GdPd [Cmcm], -1.5% uniaxial strain along [010] by DFT-PBEsol → cell parameter a 3.743 Å, cell parameter along the b axis 10.36 Å, length of lattice vector c 4.534 Å, mass per unit volume 9.962 g/cm^3, mean distance to the closest neighbouring atom 2.870 Å, shortest Gd nearest-neighbour distance 2.870 Å; vs measured: GdPd (Cmcm): a = 3.736, b = 10.55, c = 4.548 Å (diffraction, on the paper's own axes)
HfVSiGe [Pmm2] by DFT-PBEsol → cell parameter a 2.961 Å, cell parameter along the b axis 8.321 Å, length of lattice vector c 5.108 Å, mass per unit volume 8.710 g/cm^3, mean distance to the closest neighbouring atom 2.617 Å, shortest Hf nearest-neighbour distance 2.821 Å